{"formula": "hexagonal La2O3", "sg": "P-3m1", "xc": "PET-OMat-S (machine-learned potential)", "bulk modulus [GPa]": 113, "expt.": "bulk modulus 113 GPa (A-type hexagonal)"}
{"formula": "ScAlO3", "sg": "C2/m", "xc": "MACE-MPA-0 (machine-learned potential)", "bulk modulus [GPa]": 160, "expt.": "ScAlO3 (orthorhombic perovskite, Pnma): bulk modulus 232 GPa (298 K)"}
{"formula": "MnCuSb", "sg": "F-43m", "xc": "PBEsol", "remark": "not the ground state", "bulk modulus [GPa]": 90, "expt.": "bulk modulus 58.2 GPa (powder, synchrotron XRD in a diamond anvil cell)"}
{"formula": "TlGa2P3", "sg": "I-4m2", "case": "lattice fixed to that of TlIn2P3", "xc": "LDA", "bulk modulus [GPa]": 34}